| compound | symmetry | system | method | remark | result | measured |
|---|---|---|---|---|---|---|
| wurtzite CdO | - | +2% uniaxial strain along [1-100], other dimensions held | MACE-MPA-0 (machine-learned potential) | - | strain energy 2.682 meV/atom; axial stress under uniaxial loading (tensile positive) 2.505 GPa | - |
| VF₂Cl₂ | P2/c, No. 13 | at 6 GPa | DFT-r2SCAN | - | net spin moment 0.20 μB/atom | - |
| AlB2-type HfB2 | P6/mmm | -1.5% uniaxial strain along [11-20] | DFT-r2SCAN | - | a 3.126 Å; length of lattice vector c 3.494 Å; mass density 11.33 g/cm³; mean nearest-neighbour distance 2.027 Å; shortest center-to-vertex distance in the B coordination polyhedron 1.790 Å; longest B bond length in the first coordination shell 1.813 Å | unstrained HfB2 (P6/mmm): a = 3.142, c = 3.476 Å; unstrained HfB2 (hexagonal, P6/mmm): density 11.19 g/cm³ (theoretical density) |
| GeSiCSn | Cc, No. 9 | at 2.5 GPa | DFT-r2SCAN | - | computed bandgap energy 0.20 eV | - |
| Pd₃Zn | Pm3̄m, No. 221 | +1.5% biaxial strain in the (001) plane | DFT-HSE06 | without LO-TO splitting | highest-frequency Γ mode without LO–TO splitting 222 cm-1 | - |
| MgCaTe2 | P4/mmm | - | vdW-DF3-opt1 | - | stiffness matrix element C33 96.46 GPa; stiffness matrix element C44 22.05 GPa; polycrystalline Poisson's ratio ν (Hill average) 0.240; polycrystalline P-wave velocity 4.226 km s⁻¹; isotropic aggregate VS 2.473 km s⁻¹; Debye temperature derived from elastic moduli 266.7 K | - |
| CsRbCa₂Sb₂ | P4mm, No. 99 | - | DFT-HSE06 | - | V/N 42.7 Å3/atom | - |
| Y₆AgAu₃In₂ | I4mm, No. 107 | - | DFT-r2SCAN | - | computed bandgap energy 0.00 eV | - |
| TiWRuAl₃ | Amm2, No. 38 | - | DFT-PBEsol | - | polycrystalline P-wave velocity 5.936 km s⁻¹; isotropic aggregate VS 3.136 km s⁻¹; Debye temperature derived from elastic moduli 426.8 K | - |
| CsKGaCl₅ | Imm2, No. 44 | - | r²SCAN+D3(BJ)-ATM | - | E_f -1.88 eV per atom | - |
| Si₃Ge₂Sn | I4̄m2, No. 119 | - | GFN1-xTB (tight binding) | - | lowest zone-center optical phonon frequency (negative if imaginary) 50.36 cm-1 | - |
| Ga₅Al₂P₄As₃ | R3m, No. 160 | - | rev-vdW-DF2 | - | electron effective mass 0.09 m0 | - |
| delafossite LaCuO2 | R-3m | +2% uniaxial strain along [11-20] | DFT-HSE06 | - | lowest zone-center optical phonon frequency (negative if imaginary) 113.0 cm-1 | - |
| MgHg₃S₂Se₂ | Fmm2, No. 42 | - | r²SCAN+D3(BJ) | - | hole conductivity effective mass (directional harmonic mean) 0.190 m0 | - |
| ScTa₃ | P6₃/mmc, No. 194 | - | DFT-r2SCAN | - | mass density 12.41 g/cm³; mean nearest-neighbour distance 2.861 Å; a 6.055 Å; length of lattice vector c 4.953 Å; mean Ta-site bond distance (CN = 12) 3.018 Å | - |
| HfTi2N | Cmmm | - | DFT-HSE06 | - | isotropic aggregate VS 3.701 km s⁻¹; Debye temperature derived from elastic moduli 497.4 K | - |